DFT-r2SCAN run on BaMg4Sn2Si [P4/mmm] finished: cell volume per atom = 26.3 Å³ per atom
DFT-PBEsol run on ZnSnO3 [Amm2] finished: cell volume per atom = 16.6 Å³ per atom
PBEsol+D3(BJ) run on GaInPSb [Pmm2, #25], -1.5% uniaxial deformation along [100] finished: cell volume per atom = 25.8 Å³ per atom
MACE-MPA-0 (machine-learned potential) run on Ta₂W [P1̄, #2] finished: cell volume per atom = 17.4 Å³ per atom
DFT-PBEsol run on Cu₄Ti [I4/m, #87] finished: cell volume per atom = 12.1 Å³ per atom
DFT (LDA) run on AgMgSr [P4/nmm, #129] finished: cell volume per atom = 25.9 Å³ per atom
DFT-r2SCAN run on BaSe₆Ta₂ [P3̄1m, #162] finished: cell volume per atom = 30.3 Å³ per atom
DFT (LDA) run on Bi3S3O2 [I4/mmm] finished: cell volume per atom = 20.2 Å³ per atom [experiment: volume 20.31 Å³/atom (diffraction)]
DFT-r2SCAN run on wurtzite AsB, at 4 gigapascals finished: cell volume per atom = 13.3 Å³ per atom [experiment: AsB (F-43m) at ambient pressure: volume 13.63 Å³/atom (diffraction)]
PET-MAD-S 1.6 (machine-learned potential) run on B1 NZr, -1.6% equibiaxial strain in (110) finished: cell volume per atom = 11.9 Å³ per atom [experiment: unstrained NZr (Fm-3m): volume 11.99 Å³/atom (diffraction)]
rVV10 run on BiMoSb [I4/mmm, #139], at 2 gigapascals finished: cell volume per atom = 25.5 Å³ per atom
PBEsol+D3 run on AlTe [R3̄m, #166], -1.5% equibiaxial strain in (0001) finished: cell volume per atom = 29.3 Å³ per atom
PET-MAD-S 1.6+D3(BJ) (machine-learned potential) run on La2SeF2Cl2 [R-3m], -1.2% uniaxial strain along [1-100] finished: cell volume per atom = 22.1 Å³ per atom
PET-OMAD-S (machine-learned potential) run on GaTaW₂ [P4/mmm, #123] finished: cell volume per atom = 15.8 Å³ per atom
DFT-HSE06 run on B₄GaN₄P [R3m, #160] finished: cell volume per atom = 8.0 Å³ per atom
vdW-DF3-opt2 run on NiTiV [I4mm, #107] finished: cell volume per atom = 13.2 Å³ per atom
DFT-r2SCAN run on RbIn4I5 [I4/m] finished: cell volume per atom = 44.2 Å³ per atom
r2SCAN+D3(BJ) run on S₈SnTi₂Zr [P2/m, #10], +0.75% equibiaxial strain in (001) finished: cell volume per atom = 21.3 Å³ per atom
DFT-PBEsol run on Br₆LaRbSn [P312, #149], +1% equibiaxial strain in (112̄0) finished: cell volume per atom = 41.0 Å³ per atom
DFT-PBEsol run on Ca₂STe₃Th [Amm2, #38] finished: cell volume per atom = 33.3 Å³ per atom
EAM (force field) run on L10 AuCu [P4/mmm] finished: cell volume per atom = 14.4 Å³ per atom [experiment: volume 14.39 Å³/atom (diffraction)]
DFT-r2SCAN run on BrF₄Na₅ [I4/m, #87] finished: cell volume per atom = 15.3 Å³ per atom
DFT-r2SCAN run on chalcopyrite-type P₂SiZn finished: cell volume per atom = 18.9 Å³ per atom
DFT-PBEsol run on Cu₂SSc₂Te₃ [C2, #5], +1.5% equibiaxial strain in (100) finished: cell volume per atom = 22.6 Å³ per atom
DFT-r2SCAN run on Al₃CoPt₂ [P4/mmm, #123], +0.75% uniaxial deformation along [110] finished: cell volume per atom = 13.4 Å³ per atom
DFT-r2SCAN run on AuInTe2 [P1], -0.8% biaxial strain in the (001) plane finished: cell volume per atom = 32.3 Å³ per atom
DFT-PBEsol run on Cl₄Li₂Mg [Cmmm, #65] finished: cell volume per atom = 19.1 Å³ per atom
TM run on AuIrV₄ [P4/mmm, #123] (remark: doubtful: the cell isn't fully relaxed) finished: cell volume per atom = 14.1 Å³ per atom
r2SCAN+rVV10 run on Al₃Co₂ [P3̄m1, #164] finished: cell volume per atom = 13.3 Å³ per atom
PET-OMat-S+D3(BJ) (machine-learned potential) run on BrI₃MgV [C2/m, #12] finished: cell volume per atom = 30.7 Å³ per atom
MACE-MPA-0 (machine-learned potential) run on In3AlO6 [P-6m2], -0.8% uniaxial strain along [11-20] finished: cell volume per atom = 12.7 Å³ per atom
DFT-PBEsol run on Al₂S₅SeZn₃ [R3, #146] finished: cell volume per atom = 20.8 Å³ per atom